Simulation summary

Cd2SeTe (space group C222), C222 ordering by DFT-PBEsol => E_f -0.46 eV atom⁻¹
Ni2WSb (space group Fm-3m) by PET-OMat-S (machine-learned potential) => V/N 14.5 Å^3/atom
germanium monotelluride (space group P63/mmc) by rev-vdW-DF2 => V/N 27.4 Å^3/atom; vs observed: GeTe (Fm-3m): volume 27.16 Å³/atom (diffraction)
ZrTaNb2N4 (space group P3m1), -1.2% biaxial strain in the (0001) plane by LAK => DOS within ~0.2 eV of EF 0.211 states/eV per atom
Al4PAs3 (space group Cm), biaxial ε∥ = -0.75%, (001) plane by MACE-MPA-0+D3(BJ) (machine-learned potential) => E_strained − E_unstrained 0.928 meV per atom, mean in-plane stress (negative in compression) -0.900 GPa
Li2AuAgCd4 (space group R3m) by DFT-PBEsol => DOS within ~0.2 eV of EF 0.278 states/eV per atom
InGa2Al2As5 (space group I-4m2) by HSE06+D3(BJ) => calculated lowest direct bandgap 1.495 eV
La4Se3S2O2 (space group Amm2), at 1 GPa by DFT-PBE => a-axis lattice constant 9.666 Å, b-axis length 4.200 Å, unit cell dimension c 13.67 Å, mass density 5.319 g cm⁻³, average nearest-neighbor distance 2.572 Å, shortest S–neighbor distance in the first coordination shell 2.602 Å
Cu3Al5 (space group Pm), +1% uniaxial strain along [100] by DFT-PBEsol => DOS within ~0.2 eV of EF 0.308 states/eV per atom
HfTi3N2 (space group Pmn21), -2.4% biaxial strain in the (001) plane by WC => DOS within ~0.4 eV of EF 0.529 states/eV per atom
Cd2ZnI6 (space group P-3m1) by PBE+D3(BJ) => E_f -0.82 eV atom⁻¹
La2MnHfO6 (space group P4/mmm) by DFT-PBEsol => magnetic moment per atom 0.26 Bohr magnetons per atom
PbSiP2 (space group P3m1), biaxial ε∥ = +1.6%, (0001) plane by PBE+D3 => calculated band gap Eg 0.37 eV
In2GaAlN4 (space group Pm) by DFT-PBEsol => min. optical phonon freq. at Γ (imag. as negative) 92.61 cm^-1
ZnIn2GeO6 (space group R-3) by SevenNet-l3i5 (machine-learned potential) => min. optical phonon freq. at Γ (imag. as negative) 104.0 cm^-1
YMg2 (space group P63/mmc) by DFT (LDA) (remark: without LO-TO splitting) => highest-frequency Γ mode without LO–TO splitting 332 cm^-1